Compound & Symmetry & Case & expt. & Functional & Remark & Result \\
\hline
ordered In$_{0.25}$Ga$_{0.25}$Al$_{0.5}$Sb$_{0.25}$As$_{0.75}$ & Cm & - & - & DFT-PBEsol & - & bulk modulus K 61 GPa \\
zirconium tin oxide ZrSn$_7$O$_{16}$ & P1 & - & - & DFT-r2SCAN & - & low-frequency dielectric constant 17.6 \\
Zr-Ni-In compound Zr$_3$NiIn$_2$ & P$\bar{3}$m1 & - & - & PET-OMat-S (machine-learned potential) & - & ΔE$_f$ -0.16 eV per atom \\
ordered Cd$_{0.25}$Hg$_{0.25}$Zn$_{0.5}$Te & Cm & -1% uniaxial strain along [100] & - & DFT (LDA) & - & strain-induced change in total energy 0.643 meV atom⁻¹; stress along the uniaxial loading direction (positive for tension) -0.669 GPa \\
In4AlP5 & R3m & - & - & BEEF-vdW & - & ΔE$_f$ -0.28 eV per atom \\
elpasolite-type Cs$_2$KAgF$_6$ & - & - & - & DFT-HSE06 & doubtful: a missing or small moment may come from starting with too little spin, or none & theoretical E$_{gap}$ 0.00 eV \\
D019 yttrium trialuminide & - & - & formation enthalpy -185.6 kJ/mol (Calvet calorimetry) & DFT-HSE06 & doubtful: it includes the strain energy of another functional's geometry & ΔE$_f$ -0.50 eV per atom \\
In2SSe2 & Cm & - & - & PBEsol on HSE06 bands with spin–orbit coupling & - & spherically averaged electron mobility μ$_n$ (300 K) 291.8 cm² V⁻¹ s⁻¹ \\
KBrCl$_2$ & P6$_3$/mmc & on the lattice of RbBrCl2 & - & DFT-HSE06 & - & theoretical E$_{gap}$ 3.76 eV \\
hcp metallic silver & P6$_3$/mmc & - & - & DFT-r2SCAN & without LO-TO splitting & ω$_{max}$(Γ) 161 1/cm \\
BaLaAu2Sn2 & P-3m1 & - & - & TPSS & - & ΔE$_f$ -0.79 eV per atom \\
ordered Cd$_{0.25}$Hg$_{0.5}$Zn$_{0.25}$Te & P$\bar{4}$m2 & - & - & DFT-r2SCAN & - & CBM effective mass 0.03 m_e \\